Formula	Symmetry	System	Theory	Remark	Result	experimental value
MgTi11Si8	P4/m	+1.6% biaxial strain in the (001) plane, other dimensions held	PBE	-	N(E) within ~0.4 eV of EF 0.767 states/eV per atom; total energy per atom referenced to zero strain 6.796 meV/atom; mean in-plane stress σ∥ (positive = tensile) 5.070 GPa	-
InGa2P2As	I-4m2	-	HSE06	-	calculated minimum vertical band gap 1.405 eV	-
Tl2CO	P3m1	-	PBEsol	-	V/N 18.2 A^3/atom	-
GeTi2O6	C2	-	PBE	-	elastic Debye temperature θD 286.2 K	-
LaYLu2O6	Pm	+1% uniaxial strain along [100]	r2SCAN	-	a-axis length 5.921 Å; b-axis length 3.635 Å; length of lattice vector c 6.501 Å; density 7.997 g/cm^3; mean NN distance 2.240 Å; shortest center-to-vertex distance in the Lu coordination polyhedron 2.117 Å	-
Cs2AgGaCl6	P4/mmm	-	PET-OMat-S (machine-learned potential)	-	V/N 29.3 A^3/atom	-
alpha-PbO	P4/nmm	-0.5% biaxial strain in the (001) plane	PET-OMat-S+D3(BJ) (machine-learned potential)	-	V/N 20.0 A^3/atom	unstrained PbO (P4/nmm): volume 19.67 Å³/atom (182 K, diffraction)
InGa2N3	R3	-2.4% biaxial strain in the (0001) plane	PBE	-	effective mass of electrons 0.09 m0	-
Ge4STe3	Pm	+4.5% biaxial strain in the (010) plane, other dimensions held	rev-vdW-DF2	doubtful	effective mass of electrons 0.52 m0	-
Sn3GeSi	R3m	-	GFN1-xTB (tight binding)	-	stiffness matrix element C44 18.47 GPa	-
NbNO	I41md	-	HSE06@PBE	-	calculated minimum vertical band gap 2.832 eV	NbNO (P21/c): optical gap 2.1 eV (at an unstated temperature, on a film)
In3BN4	Pm	-	GFN1-xTB (tight binding)	without LO-TO splitting	ω_max(Γ) 894 cm^-1	-
Cd3HgS4	P-43m	on the lattice of Cd3HgSe4	LDA	-	G_VRH 20.16 GPa; Hill-averaged Young's modulus 50.76 GPa; stiffness matrix element C11 52.31 GPa; stiffness matrix element C12 26.53 GPa; stiffness matrix element C44 27.20 GPa	-
γ-copper(I) bromide	F-43m	-	r2SCAN	-	calculated minimum vertical band gap 0.854 eV	band gap 2.94 eV (cubic, 300 K, direct)
stannite-type CZTSe	-	-	HSEsol	-	calculated minimum vertical band gap 0.536 eV	Cu2ZnSnSe4 (I-4): band gap 1.0 eV (direct)
tin monosulfide	-	free-standing 2D crystal, +1.5% biaxial strain in its plane	r2SCAN	doubtful: it relaxed to a cell whose proportions differ from the given one's by over 8%; without LO-TO splitting	ω_max(Γ) 318 cm^-1	-
chromium niobate	I-4m2	+1% biaxial strain in the (110) plane, other dimensions held	PBEsol	doubtful: differences from other cells or methods may come from unequal k-meshes, smearings or other settings	largest single-site spin moment (m_max) 2.345 μ_B	-
α-quartz silica	-	at 6 GPa	r2SCAN	-	effective mass of electrons 0.47 m0	SiO2 (amorphous): electron mass 0.5 m_e (film, tunnelling effective mass, thermally grown thin oxide, Fowler-Nordheim tunnelling)
InGe	F-43m	at 4 GPa	MACE-MPA-0 (machine-learned potential)	-	V/N 27.8 A^3/atom	-
CoNiSi	F-43m	-	PBEsol	doubtful	Hill-averaged Young's modulus 46.05 GPa; largest single-site spin moment (m_max) 0.973 μ_B; shear sound speed (polycrystalline) 1.555 km/s; elastic Debye temperature θD 228.5 K	-
TaMo3S8	Imm2	-1% uniaxial strain along [001]	vdW-DF	doubtful	N(E) within ~0.4 eV of EF 0.243 states/eV per atom	-
Mo3ReS8	Pmm2	-0.5% uniaxial strain along [100]	PBE+D3(BJ)	-	N(E) within ~0.4 eV of EF 0.237 states/eV per atom; total energy per atom referenced to zero strain 0.291 meV/atom; stress along the uniaxial loading direction (positive for tension) -0.929 GPa	-
BiSbSeTe2	Imm2	-	r²SCAN+D3(BJ)	-	N(E) within ~0.2 eV of EF 0.618 states/eV per atom	-
wurtzite gallium phosphide	P63mc	+1.2% uniaxial strain along [11-20]	PBE0@PBE	-	calculated band gap 2.56 eV	GaP (P63mc): band gap 2.19 eV (nanostructure, film, 10 K, photoluminescence excitation)
ScGa2Al2N5	P-1	-	PBEsol	-	effective mass of electrons 0.50 m0	-
Nd2FeO4	I4/mmm	-	PBEsol+U	-	calculated band gap 0.00 eV	-
NaAg3I4	P-43m	-	PET-MAD-S 1.6 (machine-learned potential)	-	V/N 37.4 A^3/atom	-
elpasolite (dipotassium sodium hexafluoroaluminate)	-	+0.75% biaxial strain in the (111) plane	PBE	without LO-TO splitting	ω_max(Γ) 546 cm^-1	unstrained K2NaAlF6 (Fm-3m): highest zone-centre phonon 590 cm⁻¹ (infrared band)
Co2NiCu	R3m	-	WC	-	net magnetic moment μ 0.91 μ_B/atom	-
V3Mn	Cmmm	-	PBE	-	N(E) within ~0.2 eV of EF 0.975 states/eV per atom	-
HgB2TiO6	R-3	-	RPBE	doubtful: it includes the strain energy of another functional's geometry	formation energy -1.97 eV atom⁻¹	-
TaNb2CN2	P-6m2	-	PBEsol	-	N(E) within ~0.2 eV of EF 0.399 states/eV per atom	-